HSE06 hybrid DFT predicts that orthorhombic lithium copper sulfide LiCuS2 (space group Pnnm) has a calculated smallest direct gap of 1.760 eV. As measured, Ba2YNbO6 (Fm-3m) has a band gap of 3.8 eV (powder, diffuse reflectance). GW (G0W0@PBE) gives cubic Ba2YNbO6 (BYNO) (space group Fm-3m) a calculated smallest direct gap of 4.385 eV. PBEsol+U gives orthorhombic barium lead titanium oxide BaPbTi2O6 (space group Amm2) (remark: doubtful) a calculated smallest direct gap of 2.245 eV. revTPSS gives rhombohedral lithium tantalum vanadium oxide Li2TaVO6 (space group R-3) a calculated smallest direct gap of 1.560 eV. As measured, SnO2 (P42/mnm) has a band gap of 3.6 eV (0 K). DFT-LDA gives trigonal SnO2 (tin dioxide) (space group P3221) a calculated smallest direct gap of 1.343 eV. DFT-LDA predicts that trigonal Ga4TeSe3 (space group P-3m1) (P-3m1 ordering, 0% unlike pairs) has a calculated smallest direct gap of 0.507 eV. PBE0 gives Sc3InAl2N6 (space group P4mm) (-0.8% biaxial strain in the (001) plane) a calculated smallest direct gap of 2.247 eV. Measurements on unstrained InSe (P63/mmc) find a band gap of 1.34 eV (single crystal, 17 K, optical absorption edge). DFT-LDA predicts that beta-indium monoselenide (-0.8% isotropic strain within the (0001) plane) has a calculated smallest direct gap of 0.427 eV.